DFT results

* CsCmTe4 (space group P4/nbm): HSE06 hybrid DFT theoretical energy band gap 0.82 eV
* BiLa3S2 (space group P-3m1): HSE06 hybrid DFT theoretical energy band gap 0.00 eV
* TiBaLiF6 (space group C2/c): HSE06 hybrid DFT theoretical energy band gap 3.35 eV
* orthorhombic chromium monoboride: r2SCAN meta-GGA theoretical energy band gap 0.00 eV; vs measured: band gap = 0 eV (orthorhombic, Bf type, metallic, no gap)
* Np2LaTl3S6 (space group C2/m): HSE06 hybrid DFT theoretical energy band gap 2.23 eV
* OsGdSr2O6 (space group P21/c): HSE06 hybrid DFT theoretical energy band gap 2.15 eV
* TcCs2Br5Cl (space group I4mm): HSE06 hybrid DFT theoretical energy band gap 2.78 eV
* PZT 80/20 (Pb5Zr4TiO15) (space group P1): r2SCAN meta-GGA theoretical energy band gap 3.04 eV
* Ga2CdBr2Cl6 (space group P-3): HSE06 hybrid DFT theoretical energy band gap 3.23 eV
* Np3YRb4S8 (space group R-3m): r2SCAN+rVV10 theoretical energy band gap 0.58 eV
* Sr4(BO3)2(O2) (space group P-1): HSE06 hybrid DFT theoretical energy band gap 4.88 eV
* InZnBiS4 (space group Imma): r2SCAN meta-GGA theoretical energy band gap 0.82 eV
* Cu4V5Si4 (space group I4/m): r2SCAN meta-GGA theoretical energy band gap 0.00 eV
* C15H15MnN4O5 (space group P-1): HSE06 hybrid DFT theoretical energy band gap 4.67 eV
* Ba2CmSbO6 (space group R-3): r2SCAN meta-GGA theoretical energy band gap 3.14 eV
* strontium disulfide (SrS2) (space group I4/mcm): r2SCAN meta-GGA theoretical energy band gap 1.67 eV; vs measured: SrS2 (C2/c): band gap = 2.47 eV (nanostructure, diffuse reflectance)